Computed values

Calculations on a La atom occupying a Hf lattice site (La_Hf) in VTi2HfO8 [P2] (1 in every 4 substituted) with B3LYP yield a calculated highest occupied to lowest unoccupied eigenvalue gap of 0.964 eV, a net magnetic moment of the simulation cell (spin only) of 3 Bohr magnetons and a largest local spin magnetic moment μ_spin of 0.747 Bohr magnetons. Calculations on the SnMg2S3 (10-10) surface [P-3m1] (slab thickness = 13.1 Å) with HSE06@PBE yield an ionization potential (IP) of 4.64 eV. Calculations on AcH2 [Fm-3m] with GGA-PBEsol yield a volume of 16.6 A^3/atom. Calculations on Sn4Pd [Ccce] with PET-OMAD-S (machine-learned potential) yield a volume of 23.5 A^3/atom. Experimentally, it has a volume of 23.55 Å³/atom (diffraction). Calculations on the C54 TiGe2 (001) surface (slab thickness = 11.0 Å) with PET-OMAD-S (machine-learned potential) yield a surface energy σ of 1.63 J/m². With GGA-PBE, we obtain for a neutral missing Se atom (V_Se) in Cd2SeTe [R3m] (28-atom supercell, referenced to the pure elements) (remark: doubtful: it includes the strain energy of another functional's geometry) a ΔEf of 2.41 eV. With GGA-PBEsol, we obtain for O substituting for Br in K4Br3Cl [Im-3m] (1 in 12) a lattice parameter a of 7.726 Å, a ⟨dNN⟩ (dopant site, 8-fold coordination) of 3.214 Å and a ΔV/V (per-atom volumes) of -2.042 %. With GGA-PBEsol, we obtain for the L10 PdNi (110) surface (slab thickness = 7.5 Å) a mean distance to the closest neighbouring atom of 2.526 Å, a separation of the film's two opposite outermost atomic planes of 5.729 Å and a smallest interatomic separation of 2.485 Å. With rSCAN, we obtain for a N atom occupying a C lattice site (N_C) (site 1 of 2) in Si7C4Ge3 [Imm2] (with 25% nitrogen) an electronic DOS in a window of about ±0.4 eV centered on the Fermi energy of 0.205 states/eV per atom. With GGA-PBEsol, we obtain for the Hf3Ge2 (100) surface [P4/mbm] (slab thickness = 10.7 Å) a mean distance to the closest neighbouring atom of 2.683 Å, a separation of the film's two opposite outermost atomic planes of 9.217 Å and a smallest interatomic separation of 2.591 Å. Calculations on a Mn atom occupying an Al lattice site (Mn_Al) (site 2 of 2) in AlGaN2 [P3m1] (biaxial ε∥ = +2% on (0001), 25% Mn) with GGA-PBE (remark: doubtful: the moment doesn't fit the electron count, so bands are partly filled on this k-mesh) yield a net magnetic moment of the simulation cell (spin only) of 3.812 Bohr magnetons and a largest local spin magnetic moment μ_spin of 3.042 Bohr magnetons. Calculations on neutral Ir on the Al site (Ir_Al) in Al2CoIr [P4/mmm] (32-atom supercell, referenced to the pure elements) with PET-OMat-S (machine-learned potential) yield a ΔEf of 2.58 eV. Calculations on BiSb [Pm-3m] with PBE+D3 (remark: doubtful) yield an electronic DOS in a window of about ±0.4 eV centered on the Fermi energy of 0.621 states/eV per atom. With r²SCAN, we obtain for the Mg2AsI (11-20) surface [R3m] (slab thickness = 11.2 Å) an EA of 3.48 eV. With GGA-PBE, we obtain for the WTaO4 (100) surface [Cmmm] (slab thickness = 14.0 Å) (remark: doubtful: it includes the strain energy of another functional's geometry) a surface energy σ of 1.27 J/m². Calculations on Ga3InAs2Sb2 [Cm] with SevenNet-0 (machine-learned potential) yield a volume of 28.3 A^3/atom. Calculations on NiMnO2 [P4/mmm] with GGA-PBE (remark: not the ground state; doubtful) yield an electronic DOS in a window of about ±0.2 eV centered on the Fermi energy of 0.572 states/eV per atom, an average Fermi velocity of 2.904 10⁵ m/s and a spin polarization near EF of -38.93 %. With PET-OMAD-S (machine-learned potential), we obtain for the SnMgAs2 (11-20) surface [R3m] (slab thickness = 8.7 Å) a surface energy σ of 0.51 J/m². Calculations on Sr2SbVO6 [Fm-3m] with GGA-PBEsol yield a largest local spin magnetic moment μ_spin of 1.778 Bohr magnetons. With GGA-PBEsol, we obtain for the AlPt2Mg (001) surface [P21] (slab thickness = 5.0 Å) a calculated bandgap energy of 0.00 eV. Calculations on Zr3Hf3N4O6 [Cm] with HSE03 yield a calculated largest eigenvalue gap in the neighborhood of the Fermi level of 3.848 eV and a calculated highest occupied to lowest unoccupied eigenvalue gap of 3.848 eV. Calculations on a two-dimensional structure of Sn5S7Se3 [Cm] (1 monolayer) with PBE+D3(BJ) (remark: doubtful) yield an ionization potential (IP) of 6.23 eV. With PBE+D3(BJ), we obtain for a two-dimensional structure of ReWS4 [Cm] (1 monolayer) a calculated bandgap energy of 0.00 eV. With GGA-PBE, we obtain for the ilmenite-type MgGeO3 (10-11) surface [R-3] (slab thickness = 8.2 Å) an ionization potential (IP) of 5.95 eV. Calculations on a Se atom occupying a S lattice site (Se_S) in NiPS [P213] (1 in every 8 substituted) with TPSS yield an electronic DOS in a window of about ±0.4 eV centered on the Fermi energy of 0.516 states/eV per atom. Calculations on an In atom occupying a Si lattice site (In_Si) (site 5 of 5) in Ge3Si5 [P1] (1 in every 20 substituted) with PET-OMAD-S (machine-learned potential) yield a ΔE_sub of 0.95 eV. With WC, we obtain for the Nb3TiC2N2 (11-20) surface [P-6m2] (slab thickness = 4.6 Å) (remark: doubtful: it includes the strain energy of another functional's geometry) a surface energy σ of 3.25 J/m². With GGA-PBE, we obtain for As substituting for P (next to 3 Fe and 6 Ni) in FeNiP [P-62m] (16.7% As) an electronic DOS in a window of about ±0.4 eV centered on the Fermi energy of 0.638 states/eV per atom, a spin polarization near EF of -48.60 %, a net magnetic moment of the simulation cell (spin only) of 7.39 Bohr magnetons and a largest local spin magnetic moment μ_spin of 1.366 Bohr magnetons. Calculations on the GaLiNa2As2 (110) surface [Cmce] (slab thickness = 9.2 Å) with PBE+D3 yield an EA of 3.13 eV. With GGA-PBEsol, we obtain for a neutral missing C atom (V_C) (next to 3 Si and 1 Ti) in TiSiC2 [R3m] (64-atom supercell, referenced to the pure elements) (remark: doubtful) a ΔEf of 2.06 eV. Calculations on neutral Li at an interstitial site (Li_i) in Cd6S5Se [P3m1] (36-atom supercell, referenced to the pure elements) with WC (remark: doubtful: it includes the strain energy of another functional's geometry) yield a ΔEf of -0.05 eV. With SevenNet-l3i5 (machine-learned potential), we obtain for a neutral missing O atom (V_O) (next to 2 Sb and 1 Zn) in schafarzikite-type ZnSb2O4 (28-atom supercell, referenced to the pure elements) a ΔEf of 3.56 eV.